Computed values

We ran r2SCAN+SOC on NbRh (space group Pmma) and found that its density of states N(E) averaged over approximately E_F ± 0.4 eV is 0.854 states/eV per atom.
As measured, GaN (P63mc) has a band gap of 3.4 eV (hexagonal). When wurtzite GaN (space group P63mc) is calculated with HSE06, the calculated largest gap near E_F is 3.241 eV and the calculated HOMO-LUMO energy gap ΔE_HL is 3.241 eV.
As measured, undoped HfS3 (monoclinic P2_1/m, P21/m) has a band gap of 2.45 eV (single crystal, UV-VIS absorption). When a Ru_S center (site 2 of 3) in monoclinic HfS3 (space group No. 11) (4.17% Ru substitution) is calculated with HSE06, the calculated largest gap near E_F is 1.494 eV, the calculated HOMO-LUMO energy gap ΔE_HL is 1.494 eV, the cell spin magnetic moment is 2 μ_B and the highest spin moment of any atom is 1.333 μ_B.
We ran HSE06 on a (110) surface slab of HfAu2Zn (approx. thickness 9 Å, Zr instead of the outermost Hf) and found that its vacuum work function is 4.44 eV.
We ran r²SCAN on a Ti_Zr center (site 2 of 2) in rhombohedral SrHfZr2N4 (space group No. 160) (1/8 substitution) and found that its density of states N(E) averaged over approximately E_F ± 0.4 eV is 0.247 states/eV per atom.
We ran HISS on the (100) surface of tetragonal Rb2AgBiCl6 (space group No. 87) (t_film = 11.0 Å) and found that its E_vac − E_CBM is 3.51 eV.
When a Sb_Te center (next to 4 Hg) in rhombohedral ordered Hg0.75Zn0.25Se0.25Te0.75 (space group No. 160) (1/12 substitution) is calculated with HSE06 (remark: doubtful), the cell spin magnetic moment is 0.000 μ_B and the highest spin moment of any atom is 0.000 μ_B.
We ran PBEsol on a neutral N interstitial in PdGa5 (space group I4/mcm) (24-atom cell, Pd-rich) (remark: doubtful) and found that its formation enthalpy is 0.64 eV.
In the lab, undoped BP (F-43m) shows a band gap of 2.1 eV (indirect). When a Fe_B center in c-BP (1/27 substitution) is calculated with HSE06, the calculated largest gap near E_F is 0.334 eV, the calculated HOMO-LUMO energy gap ΔE_HL is 0.000 eV, the cell spin magnetic moment is 1 μ_B and the highest spin moment of any atom is 1.413 μ_B.
We ran WC on the (010) surface of orthorhombic BaAg5Zn2 (space group No. 71) (t_film = 7.6 Å) (remark: doubtful: it includes the strain energy of another functional's geometry) and found that its E_surf is 1.02 J/m².
When a neutral Ti vacancy (14-fold site) in Ti4N (space group Cmmm) (30-atom cell, Ti-rich) is calculated with LDA (remark: doubtful: it includes the strain energy of another functional's geometry), the formation enthalpy is 3.50 eV.
When Ag2CdGeTe2S2 (space group C2) is calculated with LDA (remark: doubtful: it includes the strain energy of another functional's geometry), the ΔH_f is -0.17 eV per atom.
When Lu3NbO7 (space group Cmcm) is calculated with SevenNet-0 (machine-learned potential), the shear modulus (VRH average) is 50.74 GPa, the E_VRH is 136.4 GPa, the Γ-point frequency of the computational cell's topmost phonon branch is 872.9 cm-1, the Poisson's ratio (Hill) is 0.344, the aggregate compressional wave velocity V_P is 4.956 km s⁻¹ and the transverse elastic wave velocity in the polycrystal is 2.414 km s⁻¹.
We ran PBEsol on a Co_Cu center in orthorhombic NaCuZrS3 (space group No. 63) (1/6 substitution) and found that its substitution energy is 0.45 eV.
When a (0001) surface slab of CaY3 (t_film ≈ 11 Å, surface ∥ parent {0001}_hex, Mg replacing the outermost Ca) is calculated with r²SCAN, the density of states N(E) averaged over approximately E_F ± 0.2 eV is 2.346 states/eV per atom.
Measurements on WN (phase not stated) find a work function of 5 eV. When the (110) surface of NbO-type WN (t_film = 12.5 Å) is calculated with rMS-RPBEl, the vacuum work function is 3.44 eV.
When trigonal Zr3Ti3NiSb2 (space group No. 157) is calculated with LDA, the density of states N(E) averaged over approximately E_F ± 0.4 eV is 1.059 states/eV per atom.
We ran SevenNet-l3i5 (machine-learned potential) on a neutral W vacancy in Ta2W2Ru (space group I4/mmm) (25-atom cell, from the pure elements) and found that its formation enthalpy is 1.92 eV.
When a Cu_Sc^{×} center (next to 3 Cu, 4 Ni and 1 Pd) in rhombohedral Sc4PdNi2Cu (space group No. 166) (32 atoms per supercell, pure elements as reference) is calculated with HSE06 (remark: doubtful: it includes the strain energy of another functional's geometry), the formation enthalpy is 1.16 eV.
We ran r²SCAN on a Ni_Pt^{×} center in orthorhombic Co2PtNi2Al3 (space group No. 65) (supercell of 32 atoms) and found that its density of states N(E) averaged over approximately E_F ± 0.4 eV is 0.833 states/eV per atom.
When monoclinic Au2Ag8Zn (space group No. 12) is calculated with r2SCAN+SOC (remark: doubtful: it includes the strain energy of another functional's geometry), the ΔH_f is -0.04 eV per atom.
When a K_Na center (site 1 of 2) in monoclinic Na2ZnO2 (space group No. 14) (1/16 substitution) is calculated with HSE06, the calculated largest gap near E_F is 3.092 eV and the calculated HOMO-LUMO energy gap ΔE_HL is 3.092 eV.
When the (100) surface of orthorhombic BaVN3 (space group No. 63) (t_film = 8.5 Å) is calculated with MS0, the density of states N(E) averaged over approximately E_F ± 0.2 eV is 0.294 states/eV per atom, the spin polarization near the Fermi level is 13.45 % and the highest spin moment of any atom is 0.929 μ_B.
When the (0001) surface of Fe2Co2Al (space group R-3m) (12.3 Å film) is calculated with PBEsol, the total magnetic moment per atom is 1.51 μB/atom.
We ran SG4 on monoclinic Sc3AsS (space group No. 11) and found that its density of states N(E) averaged over approximately E_F ± 0.4 eV is 0.706 states/eV per atom.
We ran r²SCAN on the (010) surface of monoclinic Pb2HgO2Cl2 (space group No. 12) (t_film = 9.7 Å) and found that its average nearest-neighbour interatomic distance is 2.369 Å, its distance between the top and bottom atomic planes of the slab is 7.829 Å and its separation of the closest pair of atoms is 2.013 Å.
When a He_i^{×} center in monoclinic Si (space group No. 11) (supercell of 36 atoms) is calculated with HSE06, the largest host-atom relaxation distance is 0.018 Å.
When Mg6Rh2Pd (space group P-3m1) is calculated with WC, the density of states N(E) averaged over approximately E_F ± 0.2 eV is 0.292 states/eV per atom.
When an Au_Rh center in tetragonal HfRh2Ga (space group No. 123) (1/16 substitution) is calculated with r2SCAN+SOC, the density of states N(E) averaged over approximately E_F ± 0.4 eV is 0.501 states/eV per atom.
We ran PBEsol on a Zn_Ag^{×} center in hexagonal AgZn5 (space group No. 189) (supercell of 36 atoms) (remark: doubtful) and found that its density of states N(E) averaged over approximately E_F ± 0.4 eV is 0.211 states/eV per atom.
We ran vdW-DF-cx on an isolated sheet of TaPdNiTe3 (remark: doubtful) and found that its density of states N(E) averaged over approximately E_F ± 0.4 eV is 0.455 states/eV per atom.
We ran PBEsol on an As_S center in a sheet of ordered GaSe0.5S0.5 (1/8 substitution) and found that its E_vac − E_CBM is 5.40 eV.